First-principles data

Crystal & Symmetry & observed & Theory & Remark & Result \\
\hline
SrNiSi2 & R3m & - & r2SCAN & - & density of states within about 0.2 eV of the Fermi level 0.306 states/eV per atom; mean Fermi velocity 4.874 10⁵ m/s; Drude plasma energy (mean over directions) 3.580 eV; Drude plasma energy (in the basal plane) 4.061 eV; Drude plasma energy (along c) 2.338 eV; resistivity times mean free path, ρλ (mean over directions) 25.57 10⁻¹⁶ Ω m² \\
KRbNaInF$_6$ & F$\bar{4}$3m & - & LDA+SOC & doubtful & hole mass (harmonic mean over directions) 2.967 m_e \\
TiMoPtNi & Pmmm & - & PBEsol & - & phonon-limited resistivity at 300 K 15 μΩ cm \\
LaCuSi & P6$_3$/mmc & volume 21.41 Å³/atom (diffraction) & r2SCAN & - & volume 22 Å³ per atom \\